Calculated properties

| Crystal | Space group | Case | measured | Method | Remark | Result |
|---|---|---|---|---|---|---|
| rhombohedral CaBi2HfO6 | #146 | (0001)-plane biaxial strain: -3.6%, cell clamped out of plane | - | BEEF-vdW | - | strain energy per atom 36.45 meV atom⁻¹; average in-plane stress (tensile positive) -11.37 GPa |
| Al3As2Sb | I-4m2 | at 6 GPa | - | DFT-r2SCAN | - | atomic volume 23 Å^3/atom |
| Cd2ZnSe2Te | P3m1 | - | - | r²SCAN-L | - | electron effective mass 0.10 m_0 |
| wolframite-type gallium niobate | - | - | - | PET-MAD-S 1.6 (machine-learned potential) | - | bulk modulus B_0 203 GPa |
| cubic Nd3BaN | #221 | - | - | PET-OMat-S (machine-learned potential) | - | lowest zone-centre optic mode frequency (negative when imaginary) 32.94 cm-1 |
| rhombohedral YAgOTe | #166 | - | - | DFT-PBEsol | - | modulus of rigidity (Hill average) 36.39 GPa; VRH Young's modulus 95.76 GPa; C11 116.0 GPa; C12 65.01 GPa; C13 69.80 GPa; C33 144.7 GPa |
| Sr4MgS5 | I4/mmm | - | - | DFT-PBEsol | - | hole effective mass (harmonic mean over directions) 0.577 m_0; modulus of rigidity (Hill average) 35.22 GPa; VRH Young's modulus 87.08 GPa; C11 98.16 GPa; C12 44.00 GPa |
| cubic Ga4Bi3Sb | #215 | - | - | DFT-HSE06 | - | theoretical E_g 0.0 eV |
| tetragonal Mg3BeP2O | #123 | - | - | DFT-HSE06 | - | calculated density 2.221 g/cm^3; mean nearest-neighbour distance 2.040 Å; cell parameter a 3.671 Å; lattice constant c 8.871 Å; mean radius of the first coordination shell around the phosphorus site 1.955 Å |
| hexagonal HfSiC2 | #186 | keeping the TiSiC2 lattice | - | AM05 | - | theoretical E_g 0.8 eV |
| tetragonal CuAuAgIn | #119 | - | - | r²SCAN-L | - | atomic volume 17 Å^3/atom |
| hexagonal VW3CN3 | #187 | - | - | PET-OMAD-S (machine-learned potential) | - | lowest zone-centre optic mode frequency (negative when imaginary) 139.9 cm-1 |
| B-type yttrium(III) oxide | - | strained +1.12% in shear between [100] and [010] | unstrained Y2O3 (Ia-3): highest zone-centre phonon = 592 cm⁻¹ (powder, Raman) | DFT-r2SCAN | without LO-TO splitting | top zone-centre optical mode 612 cm-1 |
| monoclinic Al2Se2S | #8 | - | - | PBEsol+D3 | doubtful: it includes the strain energy of another functional's geometry | mixing enthalpy with respect to P3m1 Al2Se3 and P3m1 Al2S3 5.808 meV atom⁻¹ |
| trigonal LiInRuH6 | #149 | - | - | DFT (LDA) | - | lowest zone-centre optic mode frequency (negative when imaginary) 65.31 cm-1; mean electronic dielectric constant ε_∞ 5.689; long-wavelength refractive index n_∞ averaged over polarisation directions 2.385; refractive index difference n_e − n_o -0.541 |
| Ge2SiC | P-4m2 | at 6 GPa | - | TPSS | - | theoretical E_g 0.0 eV |
| triclinic germanium oxide | #1 | - | GeO2 (P42/mnm): electronic permittivity = 4.1 (in the basal plane); GeO2 (amorphous): refractive index = 1.607 (at 589 nm) | DFT-r2SCAN | - | mean electronic dielectric constant ε_∞ 2.272; long-wavelength refractive index n_∞ averaged over polarisation directions 1.507 |
| monoclinic MgRuSi2O6 | #12 | - | - | DFT-r2SCAN | without LO-TO splitting | top zone-centre optical mode 1081 cm-1 |
| trigonal Fe3Al2Sn | #164 | - | - | WC | - | formation energy per atom -0.2 eV/atom |
| orthorhombic RaAu2Br6 | #71 | keeping the RaAu2Cl6 lattice | - | DFT-HSE06 | - | mean density of states in a window of roughly ±0.2 eV centred on E_F 0.092 states/eV per atom |
| rhombohedral Ca2HgO3 | #166 | - | - | DFT-HSE06 | - | mean nearest-neighbour distance 2.177 Å; cell parameter a 3.513 Å; lattice constant c 27.15 Å; average distance from the Ca site to its 6 nearest neighbors 2.397 Å |
| monoclinic aluminium tantalate | #12 | - | - | rVV10 | doubtful: it includes the strain energy of another functional's geometry | formation energy per atom -3.1 eV/atom |
| tetragonal CsK3Te2 | #115 | - | - | DFT-HSE06 | - | theoretical E_g 2.6 eV |
| rhombohedral BaSrNBr | #160 | - | - | vdW-DF2 | - | atomic volume 28 Å^3/atom |
| monoclinic Si2C3 | #12 | - | - | mBEEF | doubtful: it includes the strain energy of another functional's geometry | formation energy per atom 0.6 eV/atom |
| rhombohedral CsClF6 | #148 | (0001)-plane biaxial strain: +0.8% | - | DFT (LDA) | - | atomic volume 16 Å^3/atom |
| Ba3Ga4O9 | R-3m | - | - | AM05 | doubtful: it includes the strain energy of another functional's geometry | formation energy per atom -2.2 eV/atom |
| trigonal TiNb2Au9 | #164 | - | - | DFT-PBEsol | doubtful: two programs disagree under PBEsol | net magnetic moment μ 0.5 μB per atom |
| monoclinic AgGaSSe | #12 | - | - | r²SCAN+rVV10 | - | calculated density 5.158 g/cm^3; mean nearest-neighbour distance 2.466 Å; cell parameter a 9.083 Å; lattice parameter b 3.481 Å; lattice constant c 12.12 Å; angle between the a and c axes of the conventional cell 104.1 deg |
| monoclinic Ba2N2Br | #15 | uniaxial strain ∥ [100]: -2.4%, transverse dimensions constant | - | PET-MAD-S 1.6 (machine-learned potential) | without LO-TO splitting | top zone-centre optical mode 1351 cm-1 |
| trigonal niobium subcarbide | #162 | keeping the W2C lattice | - | LAK | - | mean density of states in a window of roughly ±0.2 eV centred on E_F 0.378 states/eV per atom |
| Tl2SnTe | I-42d | - | - | DFT (LDA) | - | atomic volume 37 Å^3/atom |